{"compound": "CsSmCdSe3", "space_group": "Cmcm, #63", "method": "HSEsol", "cell length a [Å]": 4.286, "b [Å]": 15.882, "c-axis lattice parameter [Å]": 11.158, "experiment": "a = 4.3, b = 15.779, c = 11.201 Å (153 K, diffraction, on the paper's own axes)"}
{"compound": "full-Heusler Pd2TiSn", "method": "r2SCAN+D4", "magnetization M [μB/atom]": 0.0}